First-principles data

Within DFT-PBE, marcasite-type RuAs2 in Pnnm is found to have an atomic volume of 17 Å3/atom. Experimentally, it has a volume of 16.61 Å³/atom (diffraction).
Within DFT-PBEsol, Nb₄VSe₈ in P6₃/mmc (at 8 GPa) is found to have an atomic volume of 18 Å3/atom.
TiTaWVC₂ in Pm (+0.75% uniaxial strain along [100]) was studied in MACE-MPA-0 (machine-learned potential), where its atomic volume equals 13 Å3/atom.
PdAuSn₈ in C222 (+3% biaxial strain in the (100) plane) was studied in DFT-r2SCAN, where its atomic volume equals 25 Å3/atom.
Within DFT (LDA), Pb2OTe in P-4m2 is found to have an atomic volume of 25 Å3/atom.
Within PW91, omega-Zr in P6/mmm is found to have an atomic volume of 23 Å3/atom. Experimentally, Zr (Im-3m) has a volume of 23.72 Å³/atom (diffraction).
In in P63/mmc was studied in DFT-PBE, where its atomic volume equals 28 Å3/atom. Experimentally, In (I4/mmm) has a volume of 26.02 Å³/atom (diffraction).
MoRu₃ in Imm2 (+1.5% uniaxial strain along [001]) was studied in PET-OMat-S (machine-learned potential), where its atomic volume equals 14 Å3/atom.
Within DFT-PBEsol, Nb₄C₃Hf in P6₃/mmc (+3% biaxial strain in the (0001) plane) is found to have an atomic volume of 14 Å3/atom.
Within PBE+U, Eu₂AuAsP in Cmc2₁ is found to have an atomic volume of 27 Å3/atom.
Within DFT (LDA), EuScAl₈ in C2/m (-2.25% uniaxial strain along [010]) is found to have an atomic volume of 19 Å3/atom.
Within DFT-PBE, MnFe₄Ni₁₁ in Cm is found to have an atomic volume of 11 Å3/atom.
ZnS in P6₃mc (+1.5% biaxial strain in the (0001) plane) was studied in Stillinger-Weber (force field), where its atomic volume equals 20 Å3/atom. When unstrained ZnS (16-layer polytype, P63mc) is measured, the volume is 19.78 Å³/atom (diffraction).
SrTiO₃ in R3m (+1.5% biaxial strain in the (11-20) plane) was studied in DFT-PBE, where its atomic volume equals 13 Å3/atom. In experiments on unstrained SrTiO3 (Pm-3m), the volume is 11.91 Å³/atom (diffraction).
Co in Fm-3m was studied in SCAN, where its atomic volume equals 11 Å3/atom. In experiments on it, the volume is 11.13 Å³/atom (291 K, diffraction).
Within rev-vdW-DF2, CdSnO₂ in P4mm is found to have an atomic volume of 17 Å3/atom.
Within DFT-PBE, MnFe₂ in P3̄m1 (-1.5% biaxial strain in the (0001) plane) is found to have an atomic volume of 10 Å3/atom.
Within PBE+SOC, wurtzite MgTe (at 6 GPa) is found to have an atomic volume of 30 Å3/atom. As measured, MgTe (P63mc) at ambient pressure has a volume of 32.42 Å³/atom (diffraction).
Within AM05, Zr₃NiSi₄ in Pm is found to have an atomic volume of 16 Å3/atom.
ordered InSe₀.₅S₀.₅ in P3m1 was studied in MACE-MPA-0+D3(BJ) (machine-learned potential), where its atomic volume equals 29 Å3/atom.
spinel CuCrTiS₄ in Imma (+0.5% biaxial strain in the (100) plane) was studied in DFT-PBEsol, where its atomic volume equals 17 Å3/atom.
Within DFT-PBE, Mn₂Ni₄InSb in R3̄m (-0.5% biaxial strain in the (0001) plane) is found to have an atomic volume of 14 Å3/atom.
Within DFT-PBE, Cu2SSe in P3m1 (at 5 GPa) is found to have an atomic volume of 18 Å3/atom.
Within DFT-PBE, rocksalt CsBr (at 3 GPa) is found to have an atomic volume of 42 Å3/atom.